Calculated properties

| crystal | space group | case | measured | theory | remark | result |
|---|---|---|---|---|---|---|
| LaY5Al4 | P4/mmm | (101) surface, 10.5 Å film | - | r2SCAN+rVV10 | - | theoretical bandgap energy 0.00 eV |
| ZnS | P3m1 | Ca substituting for Zn (site 1 of 8), 1 in 24 | - | DFT (r2SCAN) | - | unit-cell parameter a 3.832 angstrom; length of lattice vector c 25.13 angstrom; average bond length at the dopant site (4 nearest neighbors) 2.629 angstrom; relative variation of the volume per atom 2.049 % |
| SrPdTe | P-6m2 | - | - | DFT (PBEsol) | - | average volume per atom 25.7 Å³ per atom |
| Ta2RhC | R-3m | - | - | HSE12 | - | electronic density of states near the Fermi level (within about 0.4 eV) 0.336 states/eV per atom |
| FeCo2Pd2 | P-1 | - | - | EAM (force field) | - | average volume per atom 12.8 Å³ per atom |
| Y4BSe2S | Cmmm | - | - | DFT-LDA | - | electronic density of states near the Fermi level (within about 0.4 eV) 0.313 states/eV per atom |
| MgSc2Sn2 | P4/mbm | (100) surface, film thickness 11.1 Å | - | DFT (PBEsol) | - | electronic density of states near the Fermi level (within about 0.2 eV) 0.705 states/eV per atom |
| Mn2B | I4/mcm | (101) surface, 4.7 Å film | - | DFT (r2SCAN) | doubtful | net magnetic moment μ 1.04 μ_B/atom |
| Cs2PbF6 | P-3m1 | (11-20) surface, film thickness 12.8 Å | - | hybrid DFT (HSE06) | - | theoretical Eg^dir 5.607 eV |
| Ba2LaRuO6 | P-1 | fluorine-for-oxygen substitution (FO) (site 3 of 3), 1/24 substitution | - | DFT (r2SCAN) | not the ground state | total magnetization of the cell 11 μB; maximum site-projected spin moment 1.726 μB |
| Ta2Ru5Co | P4/mmm | niobium-for-tantalum substitution (NbTa) (next to 4 Co and 8 Ru), 12.5% Nb doping | - | DFT (r2SCAN) | - | unit-cell parameter a 3.842 angstrom; length of lattice vector c 7.630 angstrom; average bond length at the dopant site (12 nearest neighbors) 2.689 angstrom; relative variation of the volume per atom -0.010 % |
| ordered Cd0.75Zn0.25Se0.25Te0.75 | Pmm2 | gallium-for-cadmium substitution (GaCd) (next to 1 Se and 3 Te), 1/12 substitution | - | vdW-DF2 | doubtful | total magnetization of the cell 0.498 μB; maximum site-projected spin moment 0.097 μB |
| ordered In0.5Ga0.25Al0.25P | P3m1 | neutral aluminum self-interstitial (Al_i), 32-atom supercell, elemental reference states | - | DFT-LDA | doubtful: it includes the strain energy of another functional's geometry | E_f 1.94 eV |
| GeCu2O4 | C2/c | - | GeCu2O4 (I41/amd): ordered moment 0.89 μB (for Cu, 2 K, neutron powder diffraction) | DFT (PBEsol) | - | maximum site-projected spin moment 0.550 μB |
| PbSnSTe | P1 | Se substituting for Te (next to 2 Pb and 4 Sn), 1 in 8 | - | hybrid DFT (HSE06) | doubtful: the cells may differ in a second way, such as a distortion that only some of them made, so their differences needn't come from the stated change | theoretical width of the largest electronic gap close to EF 0.678 eV; theoretical energy gap between occupied and unoccupied states 0.678 eV |
| Ca2RuH6 | Fm-3m | - | - | WC | - | theoretical bandgap energy 2.39 eV |
| In6PAs5 | R3 | neutral oxygen interstitial defect (O_i), 24-atom simulation cell | - | DFT (r2SCAN) | - | max. displacement of host atoms 0.648 angstrom |
| Pd6CuBi | P4/mmm | neutral missing palladium atom (VPd) (next to 4 Cu and 8 Pd), 32-atom supercell, elemental reference states | - | r2SCAN+SOC | doubtful: it includes the strain energy of another functional's geometry | E_f 1.24 eV |
| gadolinium nickelate | R-3c | nitrogen-for-oxygen substitution (NO), 16.7% N doping | - | DFT (PBEsol) | - | unit-cell parameter a 5.393 angstrom; length of lattice vector c 12.39 angstrom; average bond length at the dopant site (2 nearest neighbors) 1.834 angstrom; relative variation of the volume per atom -0.018 % |
| NaAgGa2Te4 | I-4 | - | - | hybrid DFT (HSE06) | - | conduction-band effective mass 0.14 m0 |
| CuNiO2 | C2/m | - | - | PBEsol+DMFT | - | largest screened d-shell local moment in the paramagnetic phase 1.400 μB; largest instantaneous d-shell moment m_inst 1.670 μB; ratio of the quasiparticle effective mass to the band mass 3.715 |
| In2TaNbO8 | P2 | - | - | MACE-MPA-0 (machine-learned potential) | - | formation energy per atom -2.44 eV/atom |
| Zr4GeP2 | P2_1/m | neutral zirconium antisite on the germanium site (ZrGe), 28-atom supercell, elemental reference states | - | optB86b-vdW | doubtful: it includes the strain energy of another functional's geometry | E_f 3.44 eV |
| LaRhSiN | P4/nmm | (100) surface, film thickness 5.9 Å | - | DFT (r2SCAN) | - | E_vac − EF 3.37 eV |